La3Au2 (P4/mbm): calculated and measured properties

### Lattice constant a
| source | value | notes |
|---|---|---|
| DFT-r2SCAN | 8.518 Å | calculated |
| expt. | 8.431 Å | single crystal, 295 K, single-crystal X-ray diffraction |

### Lattice constant c
| source | value | notes |
|---|---|---|
| DFT-r2SCAN | 4.034 Å | calculated |
| expt. | 4.062 Å | single crystal, 295 K, single-crystal X-ray diffraction |